PBE0 predicts that orthorhombic CsWO<sub>2</sub>(AsO<sub>4</sub>) (Fddd) has a calculated bandgap energy of 5.60 eV.

r2SCAN+U gives rhombohedral CdNiO<sub>2</sub> (R-3m) a CBM effective mass of 0.23 m₀.

a calculation of masses (PBEsol's bands fitted to HSE06's, with spin-orbit coupling) predicts that hexagonal tungsten diselenide (P6<sub>3</sub>/mmc) (carriers: holes) has a HSE06 mean hole effective mass m<sub>h</sub>* of 0.64 m₀, a smallest principal hole effective mass (HSE06) of 0.55 m₀, a HSE06 hole effective mass along the heaviest direction of 0.96 m₀, a HSE06 hole DOS mass of 0.66 m₀, an assured HSE06 hole DOS effective mass of 0.66 m₀ and a p-type Fermi surface complexity factor calculated with the HSE06 hybrid functional of 1. As measured, WSe2 (1H monolayer, P63/mmc) has a hole mass of 0.4 m_e (monolayer, doped, scanning SET compressibility).

r2SCAN meta-GGA gives KCd4P3 (R-3m) a volume per atom of 24.5 A^3/atom. As measured, it has a volume of 24.20 Å³/atom (200 K, diffraction).

r2SCAN+rVV10 predicts that TaO2Br (Cmcm) has a splitting between the top two valence bands at the VBM of 0.36 eV, a smallest vertical gap to the next band up among states near the conduction band edge of 0.26 eV, a minimum energy spacing between the highest and second-highest valence bands near the band edge of 0.05 eV, an averaged effective mass of the heavier carrier type (electron or hole) of 2.00 m₀ and an average effective mass m* of the heavier charge carrier relative to that of the lighter one of 3.98.

r2SCAN+rVV10 gives tetragonal Cs<sub>2</sub>AsCl<sub>5</sub> (I4mm) (remark: without LO-TO splitting) a highest-frequency Γ mode without LO–TO splitting of 371 cm⁻¹.

r2SCAN meta-GGA gives orthorhombic TiPtSi (Pnma) a spin polarization P of the electric current (P < 0 for minority spin) of 0.0 %, a minimum directional plasma frequency of 0.92 eV, a largest principal value of the plasma frequency tensor of 1.24 eV, a resistivity scaling figure of merit ρ<sub>0</sub> × λ of 97.6 10⁻¹⁶ Ω m², a product of bulk resistivity and mean free path along the most favourable axis of 78.6 10⁻¹⁶ Ω m² and a worst-axis ρλ product of 131.6 10⁻¹⁶ Ω m².

r2SCAN+rVV10 predicts that monoclinic NaSn<sub>2</sub>Br<sub>5</sub> (P2<sub>1</sub>/m) has a formation energy of -1.03 eV/atom.

r2SCAN+rVV10 gives orthorhombic potassium metatitanate (Pna2<sub>1</sub>) a minimum optical phonon frequency at q = 0 of 40 cm⁻¹ and a maximum zone-center phonon frequency with LO-TO splitting of 861 cm⁻¹.

HSE06 hybrid DFT predicts that monoclinic rubidium niobate (C2/m) has a calculated direct band gap of 4.51 eV.

r2SCAN meta-GGA predicts that MgH2 (Pa-3) has a G-modulus of 42 GPa and an elastic modulus of 102 GPa.

r2SCAN meta-GGA predicts that orthorhombic cesium trichlorostannate (Pna2<sub>1</sub>) has a formation energy of -1.63 eV/atom.

r2SCAN+rVV10 predicts that YGaGe (I41md) has a magnetic moment per atom of 0.00 Bohr magnetons per atom.

derived from HSE06 and from r2SCAN's bands with HSE06's correction to the gap (with spin-orbit coupling) predicts that tetragonal CuZnPS<sub>4</sub> (I-4) (temperature: 300, carriers: holes, doping: 19) has a calculated band gap including spin-orbit coupling of 3.32 eV.

r2SCAN, for one domain at 0 K predicts that orthorhombic lithium tetrahydroberyllate (Pmn2<sub>1</sub>) has an abs(d<sub>33</sub>) of 21.0 pC/N.

r2SCAN, of the electrons alone, at long wavelengths gives Li2HgSBr2 (Cmc21) a Δn of 0.253 and an index of refraction (n) of 1.889.

an optimally tuned hybrid with spin-orbit coupling gives orthorhombic YSeCl (Pmmn) a calculated bandgap energy of 3.99 eV.

r2SCAN+rVV10 predicts that CaGa2As2 (R-3m) has a formation energy of -0.77 eV/atom.

r2SCAN meta-GGA gives trigonal Ru<sub>2</sub>Ir<sub>7</sub>C (P3m1) a calculated bandgap energy of 0.00 eV.

HSE06 hybrid DFT predicts that tetragonal thallous fluoride (I4<sub>1</sub>/amd) has a calculated bandgap energy of 3.24 eV.

DFT (PBEsol) predicts that tetragonal LiFe<sub>2</sub>P<sub>2</sub> (I4/mmm) has a magnetic moment per atom of 0.00 Bohr magnetons per atom.

r2SCAN+rVV10 predicts that Na7TlSe2 (I4/mmm) has a volume per atom of 26.8 A^3/atom.

r2SCAN meta-GGA gives orthorhombic CaCu<sub>3</sub>Zn<sub>2</sub> (Cmmm) an α<sub>sol</sub> (flat surface) of 20 %, a −Re(ε)/Im(ε) at a wavelength of 800 nm of 2.52, a 800 nm reflectivity of 88 %, a visible light transmission (VLT) at 10 nm film thickness of 49 %, a reflectance difference between polarizations at 800 nm of 13 points and a ratio of the two largest principal plasma energies (smaller/larger) of 0.78.

r2SCAN+rVV10 gives rhombohedral LiGeBr<sub>3</sub> (R3c) an averaged effective mass of the heavier carrier type (electron or hole) of 0.98 m₀ and an average effective mass m* of the heavier charge carrier relative to that of the lighter one of 1.28.